orthorhombic Sc3AuGa2AlGe2 (Amm2, orthorhombic) | r²SCAN | calculated band-gap energy: 0.00 eV
cubic CaZrF6 (Fm-3m), +1.6% biaxial strain in the (001) plane | DD-RSH-CAM | calculated band-gap energy: 14.32 eV
tetragonal Ca4AsTe2Cl (I4/mmm, tetragonal) | GGA-PBEsol | calculated band-gap energy: 1.37 eV
wurtz-kesterite Ag2ZnSiS4, -1% uniaxial strain along [001] | GGA-PBEsol | calculated band-gap energy: 1.67 eV [expt.: unstrained Ag2ZnSiS4 (monoclinic, Pc): band gap = 3.28 eV (direct)]
zinc-blende BeTe | RS-DDH | calculated band-gap energy: 2.75 eV [expt.: band gap = 2.8 eV]
Ba2IrZnO6 (Fm-3m), -1% biaxial strain in the (001) plane | vdW-DF-cx (remark: not the ground state) | calculated band-gap energy: 0.00 eV
tetragonal Al4NP2As (P-4m2, tetragonal) | GW (G₀W₀@r2SCAN) | calculated band-gap energy: 1.91 eV
PbSnO3 (R-3), on the lattice of CdSnO3 | vdW-DF | calculated band-gap energy: 1.83 eV [expt.: unstrained PbSnO3 (Fd-3m): band gap = 2.8 eV (powder, UV-vis diffuse reflectance)]
tetragonal MgAu2GeO4 (I-4, tetragonal), on the lattice of MgAg2GeO4 | r²SCAN | calculated band-gap energy: 0.00 eV
Ge5Si3 (R3m), +2.4% uniaxial strain along [11-20] | GFN1-xTB (tight binding) (remark: doubtful: the gap is so narrow that the bands may be crossed or inverted) | calculated band-gap energy: 0.11 eV
VP (I41md) | HSEsol | calculated band-gap energy: 0.00 eV
B2 VRu (Pm-3m, cubic), -3% biaxial strain in the (111) plane, other dimensions held | HISS | calculated band-gap energy: 0.00 eV [expt.: unstrained VRu (CsCl type, Pm-3m): band gap = 0 eV (a metal, no gap)]
tetragonal Ir3Rh (P4/mmm, tetragonal) | HSE | calculated band-gap energy: 0.00 eV
δ′-NbN (P63/mmc, hexagonal), +1.6% uniaxial strain along [0001], other dimensions held | HSE | calculated band-gap energy: 0.00 eV [expt.: unstrained NbN (phase not stated): band gap = 0 eV (a metal, no gap)]
trigonal ordered Mg0.5Cd0.5S0.5Se0.5 (P3m1, trigonal), -0.5% biaxial strain in the (0001) plane | PBEsol+D3 | calculated band-gap energy: 1.59 eV
orthorhombic Rb2NaAgTiTe4 (C222, orthorhombic) | LAK | calculated band-gap energy: 1.18 eV
hexagonal Ti3Pb (P63/mmc, hexagonal) | r2SCAN+rVV10 | calculated band-gap energy: 0.00 eV
orthorhombic Hf2MoN (Immm, orthorhombic) | HSE | calculated band-gap energy: 0.00 eV
cubic NbRu2Ti (Fm-3m, cubic) | HSE | calculated band-gap energy: 0.00 eV
monoclinic ordered LiScS0.5Te1.5 (C2, monoclinic), on the lattice of Li2In2STe3 | DD-r2SCANH | calculated band-gap energy: 2.92 eV
cubic W6IrNi (Pm-3, cubic) | HSE | calculated band-gap energy: 0.00 eV
2H-WS2 | r2SCAN+D3(BJ) | calculated band-gap energy: 1.12 eV [expt.: band gap = 1.4 eV (2H, bulk, indirect)]
rhombohedral ordered Ge0.5Si0.5C (R3m, rhombohedral), +3.6% shear strain between [1-100] and [0001] | PBEsol0 | calculated band-gap energy: 1.42 eV
LiTlZrF6 (P312), -3% biaxial strain in the (0001) plane | HSE | calculated band-gap energy: 6.59 eV
monoclinic Pt4Au (C2/m, monoclinic) | r2SCAN+SOC | calculated band-gap energy: 0.00 eV
cubic NbFe2In (Fm-3m, cubic) | HSE | calculated band-gap energy: 1.38 eV
In3P2Sb (I-4m2), at 1 GPa | B3LYP | calculated band-gap energy: 0.93 eV
Ti3Ag (Pm-3n), -1% biaxial strain in the (001) plane | GGA-PBEsol | calculated band-gap energy: 0.00 eV
orthorhombic GaAl2As3 (Imm2, orthorhombic), at 4 GPa | r²SCAN | calculated band-gap energy: 1.71 eV
cubic HfRe (Pm-3m, cubic), on the lattice of TiRe | vdW-DF3-opt2 | calculated band-gap energy: 0.00 eV
tetragonal MgPbHg2S4 (I-42m, tetragonal) | WC | calculated band-gap energy: 0.72 eV
tetragonal K2CaGeO4 (I-4, tetragonal) | BLYP+U (remark: doubtful: it relaxed to a cell whose proportions differ from the given one's by over 8%) | calculated band-gap energy: 3.16 eV